Calculated properties

HSEsol run on Cd₂MgSe₃(101̄0) surface [P3̄m1], 13.7 Å film finished: calculated minimum direct band gap = 1.386 eV
GLLB-SC run on HHfN [F4̄3m] finished: calculated minimum direct band gap = 4.045 eV
HISS+SOC run on ordered In₀.₇₅Al₀.₂₅As₀.₅Sb₀.₅(112̄0) surface [P3m1], 8.8 Å film finished: calculated minimum direct band gap = 1.739 eV
GW (G₀W₀@r2SCAN) run on AlAsB₂P₂ [I4̄m2] finished: calculated minimum direct band gap = 1.513 eV
HISS+SOC run on Ca₂GeS₄(001) surface [Fddd], 11.3 Å film finished: calculated minimum direct band gap = 3.789 eV
HSE03 run on BeS₂Se₂Zn₃ [R3m] finished: calculated minimum direct band gap = 2.687 eV
HISS run on ordered Mg₀.₄Zn₀.₆S(100) surface [I4̄m2], 5.8 Å film finished: calculated minimum direct band gap = 3.895 eV
HSE06 hybrid DFT run on Ge₅Si [P2₁] finished: calculated minimum direct band gap = 1.143 eV
HSE12s run on SrSiO3 [Pna21], (010) surface, 22.5 Å film finished: calculated minimum direct band gap = 5.592 eV
HSEsol run on WMo3Se4Te4 [Cm], sheet, 2 layers finished: calculated minimum direct band gap = 1.271 eV
HISS+SOC run on Ga₂InP₃(100) surface [C2], 5.9 Å film finished: calculated minimum direct band gap = 1.442 eV
rVV10 run on Pt₃Se₅Te [R3], 2D form, 2 layers finished: calculated minimum direct band gap = 0.325 eV
r2SCAN+D3(BJ)-ATM run on BeLiN(001) surface [P2₁/c], 9.4 Å film finished: calculated minimum direct band gap = 2.244 eV
HSE06 hybrid DFT run on ClCuIn₂Se₃(010) surface [Cm], 6.1 Å film finished: calculated minimum direct band gap = 1.884 eV
HSE06 hybrid DFT run on CdHg3ZnTe5 [R3m], (11-20) surface, 6.8 Å film finished: calculated minimum direct band gap = 1.710 eV
HSE06 hybrid DFT run on As₂La₃P(100) surface [Immm], 8.6 Å film finished: calculated minimum direct band gap = 0.684 eV
HSE06 hybrid DFT run on ordered K₀.₅Li₀.₅CuBr₂(001) surface [I222], 4.2 Å film finished: calculated minimum direct band gap = 4.161 eV
vdW-DF-C09 run on LaTaO₄ (lanthanum tantalate) [I4₁/a], (101) facet, 14.6 Å film finished: calculated minimum direct band gap = 4.363 eV
HSE12s run on FrLuSe2 [R-3m], (11-20) surface, 4.1 Å film finished: calculated minimum direct band gap = 3.297 eV
DFT (PBEsol) run on CsI₄(001) surface [P2₁/c], 5.1 Å film finished: calculated minimum direct band gap = 1.929 eV
DFT (PBEsol) run on ClHfSe₂Tl(010) surface [P2₁/m], 11.3 Å film finished: calculated minimum direct band gap = 1.540 eV
HISS run on Ga₅InSSe₅ [Cm], 2D form, 1 layer finished: calculated minimum direct band gap = 3.287 eV
AM05 run on chalcopyrite zinc tin nitride(110) surface, 6.7 Å film finished: calculated minimum direct band gap = 0.915 eV
r2SCAN meta-GGA run on FNbO₃Rb₂(100) surface [I4mm], 10.0 Å film finished: calculated minimum direct band gap = 1.456 eV
HSE06 hybrid DFT run on FH₅Rb₂Si(100) surface [I4mm], 8.6 Å film finished: calculated minimum direct band gap = 3.558 eV
r2SCAN+rVV10 run on GeO₆PbTe [P312] finished: calculated minimum direct band gap = 3.018 eV
HSE12 run on Br₂HfS₂ [C2/m], 2D form, 1 layer finished: calculated minimum direct band gap = 3.120 eV
PBE0@PBE run on 1T-hafnium diselenide [P3̄m1], 2D form, 4 layers finished: calculated minimum direct band gap = 3.074 eV; vs measured: bulk HfSe2 (1T, P-3m1): smallest direct gap 2.02 eV (reflectivity)
HSE06 hybrid DFT run on Fr₂RbSb(0001) surface [P6₃/mmc], 12.0 Å film finished: calculated minimum direct band gap = 0.670 eV
r2SCAN meta-GGA run on Rb2TeBr4I2 [I4/m], (101) surface, 12.7 Å film finished: calculated minimum direct band gap = 2.153 eV
HISS run on AsHLi₂Sr(100) surface [Cmcm], 8.4 Å film finished: calculated minimum direct band gap = 2.232 eV
GAM run on RbCl2F [Cm], (010) surface, 6.9 Å film finished: calculated minimum direct band gap = 2.692 eV